Crystal; Symmetry; Case; Theory; Calculated VBM–CBM gap [eV]; experiment
trigonal CaMg2P2 (calcium magnesium phosphide); P-3m1; [0001] axis strained uniaxially by -1.2%; HSE06; 2.0; -
MgZrCo; Cmcm; -; HSE06; 0.0; -
orthorhombic intermetallic KSrPdAg; Amm2; -; HSE03; 0.0; -
Hf2WSe4Te2; P3m1; -; HSE06; 0.0; -
Mg2C; Fm-3m; -; HSE06; 1.4; -
rhombohedral CdHgS2 (cadmium mercury sulfide); R3m; P = 6 GPa; r2SCAN+D3(BJ)-ATM; 0.6; -
tetragonal WGe2 (tungsten digermanide); I4/mmm; under biaxial strain of +1% in the (001) plane; HSE06; 0.0; -
orthorhombic TeO2 (tellurium dioxide); Fdd2; under biaxial strain of +2% in the (001) plane; HSE06; 4.2; unstrained TeO2 (P41212): band gap = 3.58 eV (powder, 295 K, diffuse reflectance)
Mg3Ga2O6; R3m; -; evGW0@r2SCAN; 4.8; -
CoRh3Si8; P422; -; vdW-DF3-opt1; 0.0; -
alpha-antimony(III) telluride; -; under +2.4% shear between [11-20] and [0001]; HSE06+D3(BJ); 0.2; unstrained Sb2Te3 (R-3m): band gap = 0.3 eV (300 K)
cubic intermetallic RhCd; P213; at the lattice parameters of RhSn; PBEsol; 0.0; -
rhombohedral ScAlPAs; R3m; (11-20)-plane biaxial strain: +1%, cell clamped out of plane; r2SCAN; 1.2; -
TlGaSSe; C2/m; -1.5% uniaxial strain along [100]; HSE06; 0.9; -
orthorhombic InAl3P2As2; Pmm2; at the lattice parameters of GaAl3P2As2; GW (G0W0 from r2SCAN); 2.0; -
orthorhombic Li2H4O2BrI; Pmm2; -; DD-RSH-CAM; 6.5; -